| compound | space group | case | functional | remark | result | experiment |
|---|---|---|---|---|---|---|
| PdNiSeTe | P3m1 | - | PBE+D2 | doubtful: it includes the strain energy of another functional's geometry | heat of formation -0.2 eV atom⁻¹ | - |
| cadmium chloride (CdCl2) | - | atomically thin sheet, two layers, parallel, Cl over Cd | HSE03 | - | theoretical min. direct gap 4.928 eV | - |
| HfSTe | - | atomically thin sheet, two layers, turned 180°, Te over S | optB86b-vdW | doubtful | electron work function 5.0 eV | - |
| CdI2 | - | sheet | DFT-r2SCAN | doubtful: it includes the strain energy of another functional's geometry | heat of formation -0.9 eV atom⁻¹ | - |
| B2 rubidium chloride | - | - | DFT (LDA) | - | volume 27 Å³/atom | RbCl (Fm-3m): volume = 35.63 Å³/atom (diffraction) |
| gallium antimonide (GaSb) | - | atomically thin sheet, two layers, turned 180°, Sb over Sb | rev-vdW-DF2 | - | electron work function 4.5 eV | - |
| alpha-iron | - | - | DFT-PBEsol | - | volume 11 Å³/atom | volume = 11.64 Å³/atom (10 K, diffraction) |
| SnSSe | - | sheet, two layers, parallel, S over Se | PBE+D3(BJ) | - | theoretical band gap 0.6 eV | - |
| ScSbSe2Te | - | atomically thin sheet, two layers, turned 180°, Te over Se | PBE+D3(BJ) | - | bilayer binding energy 0.265 J/m² | - |
| Fe2CuPtNi4 | P2/m, No. 10 | 2 + 2 superlattice | RPBE | - | theoretical band gap 0.0 eV | - |
| HfSnO4 | P21/c, No. 14 | - | DFT-PBEsol | - | heat of formation -2.6 eV atom⁻¹ | - |
| IrCo2Pt | C2/m, No. 12 | - | DFT-PBEsol | - | DOS near EF (about ±0.4 eV) 1.287 states/eV per atom; spin polarisation of the electronic states near the Fermi level -29.01 %; max. atomic spin moment ms 1.728 μ_B | - |